ZnIn2Te4 (I-4): theory against experiment

### Highest zone-center phonon (calculated without LO-TO splitting)
| source | value | notes |
|---|---|---|
| DFT-r2SCAN | 177 cm⁻¹ | calculated |
| DFT (LDA) | 192.1 cm⁻¹ | calculated |
| r2SCAN+rVV10 | 182 cm⁻¹ | calculated |
| DFT-PBEsol | 182 cm⁻¹ | calculated |
| DFT-HSE06 | 177 cm⁻¹ | calculated |
| PET-OMat-S (machine-learned potential) | 168.1 cm⁻¹ | calculated |
| experiment | 171 cm⁻¹ | far-infrared reflectivity |